{"formula": "KMgSbBr4Cl2", "sg": "C2, #5", "xc": "SCAN", "formation energy [eV per atom]": -1.51}
{"formula": "α-WC", "case": "Mg_W center, 4.17% Mg", "xc": "DFT (PBEsol)", "density of states within about 0.4 eV of the Fermi level [states/eV per atom]": 0.255}
{"formula": "CuAl2-type Ta2Ni", "xc": "DFT (PBEsol)", "volume [Å³ per atom]": 15.2, "expt.": "volume = 15.55 Å³/atom (diffraction)"}
{"formula": "Y5AuCu4(110) slab", "sg": "P4/mmm, #123", "case": "9.8 Å film", "xc": "r2SCAN meta-GGA", "work function [eV]": 3.25}
{"formula": "Mg5Pd4In4", "sg": "P-1", "case": "neutral Mg-on-In antisite, 26-atom cell, from the pure elements", "xc": "HSE06 hybrid DFT", "remark": "doubtful: it includes the strain energy of another functional's geometry", "formation energy [eV]": -0.26}
{"formula": "ordered In0.5Ga0.5S0.75Te0.25", "sg": "P3m1, #156", "case": "neutral Ga_Te center, 32-atom cell", "xc": "HSE06+D3(BJ)", "remark": "doubtful", "net spin moment of the cell [μB]": 0.000, "largest spin moment on one atom [μB]": 0.000}
{"formula": "ordered Hf0.75Ti0.25N", "sg": "P4/mmm, #123", "xc": "HSE06 hybrid DFT", "density of states within about 0.4 eV of the Fermi level [states/eV per atom]": 0.305}
{"formula": "SrMg2PtGe", "sg": "I4mm", "case": "neutral Pt interstitial, 25-atom cell, from the pure elements", "xc": "LAK", "remark": "doubtful: it includes the strain energy of another functional's geometry", "formation energy [eV]": 0.32}
{"formula": "ordered Mg0.5Hg0.5Se", "sg": "P1, #1", "case": "neutral V_Hg center (site 1 of 2), 32-atom cell, from the pure elements", "xc": "DFT (PBEsol)", "formation energy [eV]": 1.49}
{"formula": "In2Al5P4As3", "sg": "R3m, #160", "case": "neutral V_In center (site 2 of 2), 42-atom cell", "xc": "MS1", "largest spin moment on one atom [μB]": 0.327}
{"formula": "Hg3InGa2Te3I3", "sg": "P31m, #157", "xc": "RS-DDH", "calculated band gap [eV]": 1.59}
{"formula": "infinite-layer SrCuO2", "case": "W_Cu center, 1 in 8", "xc": "r2SCAN+SOC", "density of states within about 0.4 eV of the Fermi level [states/eV per atom]": 0.177}